DFT results

| Formula | Symmetry | Functional | Average volume per atom [Å^3/atom] | experiment |
|---|---|---|---|---|
| zinc-blende InSb | F-43m | r2SCAN+rVV10 | 34.8 | volume = 34.12 Å³/atom (diffraction) |
| RuCo2Ni3Si3 | Amm2 | GGA-PBEsol | 11.2 | - |